Simulation summary

| compound | space group | expt. | theory | volume [Å^3/atom] |
|---|---|---|---|---|
| Ba3Bi2ScO9 | P-3m1 | - | r2SCAN | 15.4 |
| InPtNiTi | F$\bar{4}$3m | - | r2SCAN | 15.4 |
| TaHoCa$_2$O$_6$ | P2$_1$/c | - | r2SCAN | 13.0 |
| PdNi$_2$Ge$_4$ | R$\bar{3}$m | - | r2SCAN | 15.2 |
| PuAu$_2$Na$_2$Se$_4$ | C2/m | - | r2SCAN | 23.9 |
| Cs2AgCaBr5 | Cmc21 | - | r2SCAN+rVV10 | 35.8 |
| AuYCa$_2$ | P4mm | - | r2SCAN | 31.9 |
| Fe$_2$HgKI$_8$ | P$\bar{1}$ | - | r2SCAN+U+rVV10 | 38.8 |
| AgY$_2$Te | Cmcm | - | r2SCAN+rVV10 | 26.8 |
| pyrite-type CoPS | - | - | r2SCAN | 13.2 |
| InAg$_6$Ca$_{12}$ | Im$\bar{3}$ | - | r2SCAN | 30.7 |
| LiIO$_3$ | P4$_2$/n | volume 14.76 Å³/atom (diffraction) | r2SCAN | 14.6 |
| IrCoLaP$_2$ | I$\bar{4}$m2 | - | r2SCAN | 17.1 |
| Sn$_2$AlAu$_3$ | Pm | - | r2SCAN | 20.4 |
| AuCoLa$_2$N | P4/mmm | - | r2SCAN | 20.5 |
| C15H11BF2N2 | C2/c | - | r2SCAN+rVV10 | 9.8 |
| PtCoMn$_2$ | P4/mmm | - | r2SCAN | 13.3 |
| ZnIr$_5$Ti$_6$ | C2/m | - | r2SCAN | 14.9 |
| Zr$_3$CdK$_2$S$_8$ | R3m | - | r2SCAN+rVV10 | 27.3 |
| SrMg3Pd2 | P6/mmm | - | r2SCAN | 21.9 |
| MoPt7 | I4/mmm | - | r2SCAN | 15.3 |
| HgTlI | P4/nmm | - | r2SCAN+rVV10 | 34.6 |
| HgCuAgF6 | No. 102 | - | r2SCAN | 14.1 |
| Ag2Nb4O11 | R-3c | Ag2Nb4O11 (Cc): volume 12.12 Å³/atom (diffraction) | r2SCAN | 12.1 |